Calculated properties

When Ni6 Si5 in P2$_{1}$/m is calculated with r²SCAN, the volume per atom is 12.0 Å3/atom. We ran r²SCAN on As2 Ca1 La1 Pd5 in P4/mmm and found that its volume per atom is 18.5 Å3/atom. We ran r²SCAN on Na2CdOsO6 in P21/c and found that its volume per atom is 12.2 Å3/atom. When Cu1 La3 O1 in Pnma is calculated with r²SCAN, the volume per atom is 24.4 Å3/atom. We ran r²SCAN on Sc1 Ti1 Zn6 in P-6m2 and found that its volume per atom is 15.2 Å3/atom. We ran r²SCAN on Ni3Au2Al2 in R-3m and found that its volume per atom is 13.8 Å3/atom. We ran r²SCAN on Mn1 Pd14 Ta1 in P4/mmm and found that its volume per atom is 15.0 Å3/atom. We ran r2SCAN+U+rVV10 on Au1 Br6 Ni1 Rb2 in I4/mmm and found that its volume per atom is 29.5 Å3/atom. When Bi5 In4 Mg3 in C2/m is calculated with r2SCAN+rVV10, the volume per atom is 28.6 Å3/atom. When Ba8RhPd5 in I-4 is calculated with r²SCAN, the volume per atom is 33.1 Å3/atom. We ran r²SCAN on Au1 Cu1 Pd2 in Fm-3m and found that its volume per atom is 14.9 Å3/atom. When Ac3 Ba1 Fe4 O12 in Amm2 is calculated with r2SCAN+U, the volume per atom is 12.6 Å3/atom. We ran r2SCAN+rVV10 on Dy4 S4 Te3 in C2/m and found that its volume per atom is 27.2 Å3/atom. When Ge1 Li1 O4 Pd1 in Imma is calculated with r²SCAN, the volume per atom is 10.7 Å3/atom. When Br2 Cl4 Pu1 Rb2 in C2/m is calculated with r2SCAN+U, the volume per atom is 33.9 Å3/atom. We ran r2SCAN+rVV10 on Ba2Pd4AgBi3 in P-4m2 and found that its volume per atom is 25.0 Å3/atom. When Fe2 O9 Rh1 Sr3 in P4/mmm is calculated with r2SCAN+U, the volume per atom is 11.8 Å3/atom. We ran r²SCAN on Mn3 Na4 Se8 U1 in R-3m and found that its volume per atom is 23.0 Å3/atom. We ran r²SCAN on Hf1 In1 Zn1 in P-6m2 and found that its volume per atom is 19.0 Å3/atom. When In3GaSb4 in P-43m is calculated with r2SCAN+rVV10, the volume per atom is 33.0 Å3/atom. We ran r²SCAN on Co1 Ir1 Mg1 Zr1 in F-43m and found that its volume per atom is 15.8 Å3/atom. We ran r²SCAN on Ga3 Y4 Zn1 in P4/mmm and found that its volume per atom is 22.6 Å3/atom. We ran r²SCAN on Au3 Pt1 Y4 in Pmm2 and found that its volume per atom is 23.4 Å3/atom. When Ag1 Cu1 Se3 Ti1 in P2$_{1}$/m is calculated with r²SCAN, the volume per atom is 21.1 Å3/atom. When MgInVO4 in C2/m is calculated with r2SCAN+U, the volume per atom is 11.8 Å3/atom. We ran r²SCAN on Au8 Zn1 in I4/mmm and found that its volume per atom is 17.2 Å3/atom. We ran r2SCAN+U on Cd2 Fe1 O6 Pu1 in R-3 and found that its volume per atom is 12.8 Å3/atom. We ran r²SCAN on ordered Sr$_{0.5}$Ca$_{0.5}$PdSn$_{2}$ in Amm2 and found that its volume per atom is 24.3 Å3/atom. We ran r²SCAN on Cu5 Pd1 Y6 in Cmmm and found that its volume per atom is 20.9 Å3/atom. When Br2 Cl2 Cs2 Pd1 in Cmmm is calculated with r2SCAN+rVV10, the volume per atom is 37.9 Å3/atom. When Bi1 In9 Sn2 in P4/mmm is calculated with r²SCAN, the volume per atom is 27.2 Å3/atom. We ran r²SCAN on O1 S1 U1 in P4/nmm and found that its volume per atom is 16.6 Å3/atom. In the lab, O1 S1 U1 (P4/nmm) shows a volume of 16.48 Å³/atom (diffraction).